DFT results

MgSnP2 (I-42d) by r2SCAN meta-GGA → theoretical density 3.40 g/cc, decomposition energy ΔEd (compound minus competing phases) -10 meV per atom, cohesive energy 3.35 eV per atom
BaB2O3F2 (P31m) by r2SCAN, static, by perturbation theory → static Kurtz–Perry coefficient dKP 1.23 pm/V, largest static nonlinear optical coefficient d for parallel polarisations 2.39 pm/V
Rb2PdS3 (C2/c) by optB86b-vdW → E_f -0.88 eV per atom
SnP6S (Cm) by optB86b-vdW → E_f -0.04 eV per atom
MnRuAs (P-62m) by r2SCAN meta-GGA → bulk modulus 172 GPa
rhombohedral vanadium triiodide by r2SCAN+rVV10 → largest atom-resolved magnetic moment 1.98 μB, μ_0M_s 0.00 T; vs experiment: saturation moment per atom = 0.3 μB (magnetization)
Nb2Br7F3 (C2), start: r²SCAN by GW (G0W0 from r2SCAN) → computed bandgap 3.71 eV
Li2Ni2TeO6 (Cm) by r2SCAN+U → mean atomic volume 11.0 Å³/atom
pyrochlore iron trifluoride by r2SCAN meta-GGA → largest atom-resolved magnetic moment 4.01 μB, μ_0M_s 0.00 T, lowest energy among non-FM spin configurations, referenced to FM -117 meV per magnetic atom; vs experiment: ordered moment = 3.32 μB (pyrochlore, for Fe, neutron diffraction); FeF3 (R-3c): saturation magnetisation = 0.00402 T (300 K, weak ferromagnetic moment)
moncheite (platinum ditelluride) by r2SCAN+rVV10 → computed Eg (freestanding monolayer) 0.78 eV
IrGe (Pnma) by DFT (PBE) → theoretical density 13.72 g/cc, decomposition energy ΔEd (compound minus competing phases) -3 meV per atom, cohesive energy 5.83 eV per atom, density of states at the Fermi level 0.59 per eV per atom
lithium orthoniobate (Pmn2_1) by DFT (PBE) → mean atomic volume 11.6 Å³/atom; vs experiment: Li3NbO4 (C2/m): volume = 9.39 Å³/atom (20 K, diffraction)